formula, space group, system, functional, result, expt.
Cu3 Mg2 O6 Ta1, P6₃/mcm, -, r2SCAN+U, ω_max(Γ) without LO-TO splitting 801 cm⁻¹; strength of the most intense infrared absorption line normalised to the summed strength of all lines 34 %; IR intensity of the strongest mode 2783 km/mol per formula unit; volume-normalized sum of all IR mode intensities 57.77 km/mol per Å³; wavenumber of the most intense infrared absorption band 625 cm⁻¹, -
Li5SrMgBi2Sb, R3m, -, HSE06+D3, computed E_gap 0.88 eV, -
chalcopyrite BeGeN₂, -, temperature: 300, r²SCAN, phonon thermal conductivity along the c axis at room temperature from r2SCAN Boltzmann transport calculations 88.27 W m⁻¹ K⁻¹, -
ordered Hg₁.₅Cd₀.₅GaSCl₃, P1̄, -, HSEsol, computed E_gap 3.02 eV, -
Ge3 N2 O3, Cmc2₁, "temperature: 300, bands: hse06, carriers: electrons, doping: 19", derived from HSE06 and from r2SCAN's bands fitted to HSE06's (with spin-orbit coupling), computed electronic band gap Eg with SOC included 4.28 eV, -
Er1 Ru4 Sc1 Zr2, P4mm, -, r²SCAN, modulus of rigidity 78 GPa; E 202 GPa, -
ScNbSe2, P63/mmc, -, r²SCAN, total magnetic moment per atom 0.00 μB/atom, -
Cd1 In1 P1 Se1, R3m, -, r²SCAN, calculated density 5.15 g cm⁻³; E_hull (compound itself excluded from the hull) 19 meV/atom; E_coh 2.90 eV atom⁻¹, -
Cs3 F6 Sb1, R3, -, a fit to the RPA's screening (on r2SCAN's bands), range-separation parameter of the model dielectric function 1.30 Å⁻¹, -
La3 Mg1 Sb5, P6₃/mcm, -, r²SCAN, total magnetic moment per atom 0.00 μB/atom, -
ordered BaZr₀.₅Ti₀.₅O₃, Fm3̄m, "gap: HSE06, wavelength: 193, period: 100, width: 30, height: 150", "r2SCAN with the gap of HSE06, with independent particles", "refractive index n of the film at 193 nm 2.35; k (film, λ = 193 nm) 0.34", -
Mg3AlN3, R3m, "gap: own, wavelength: 193, period: 100, width: 30, height: 150", "Meep, on r2SCAN", wire-grid PER at 193 nm 37.9 dB; transmission of the wire grid at 193 nm 29 %, -
stannite-type Cu₂CdGeTe₄, -, -, HSE, computed smallest direct gap 0.74 eV; computed electronic band gap Eg with SOC included 0.46 eV, -
C3 Cs1 N3 Ru1, I4̄3m, -, r2SCAN+rVV10, total magnetic moment per atom 0.00 μB/atom, -
Hf1 Ni3 O14 Y4, R3̄m, -, r2SCAN+U, modulus of rigidity 114 GPa; E 288 GPa, -
Sr3Ta2O8, C2/c, -, Boltzmann equation in r2SCAN, "relative coherence contribution to the lattice thermal conductivity at room temperature (BTE, r2SCAN) 10.12 %; ratio of largest to smallest principal lattice thermal conductivity at room temperature from the phonon Boltzmann equation at the r²SCAN level 1.25; lattice contribution to the thermal conductivity along the least conducting axis at room temperature, calculated by solving the BTE with the r²SCAN functional 3.58 W m⁻¹ K⁻¹; average frequency-normalised phonon linewidth at room temperature (Boltzmann transport, r2SCAN) 2.52 %; mean phonon thermal conductivity at room temperature calculated with the r2SCAN functional 4 W m⁻¹ K⁻¹", -
Ge1 N4 Ti1 Zn2, I4̄, "temperature: 600, bands: hse06, doping: 21", r2SCAN's bands fitted to HSE06's (with spin-orbit coupling), "bandgap of the input band structure (HSE06 with spin-orbit coupling, negative if the bands overlap) 3.99 eV", -
Cu3 Ni1 O6 Pd2, Pmmm, -, r²SCAN, calculated density 6.89 g cm⁻³; E_hull (compound itself excluded from the hull) 52 meV/atom; E_coh 4.21 eV atom⁻¹, -
As1 Mn1 Ni1, F4̄3m, -, r²SCAN, incompressibility 128 GPa, -
C12 Ta5 Ti10, P31m, -, r²SCAN, incompressibility 250 GPa, -
Ag1 K3 Mo4 O12, Im3̄m, spin-orbit: if heavy, "phonons alone in r2SCAN, at 300 K", "phonon-limited electrical resistivity at room temperature 9.89 μΩ cm; electron MFP at room temperature (r²SCAN, incl. SOC correction if any) 15.2 nm", -
Mg1 N3 Ti2 (001) surface, Immm, -, r²SCAN, surface energy per unit area 1.27 J m⁻², -
defect chalcopyrite HgIn2Te4, I-4, -, HSE, computed smallest direct gap 1.30 eV, band gap = 0.86 eV
Ge7 O16 Ti1, P2, -, HSE, computed E_gap 4.39 eV, -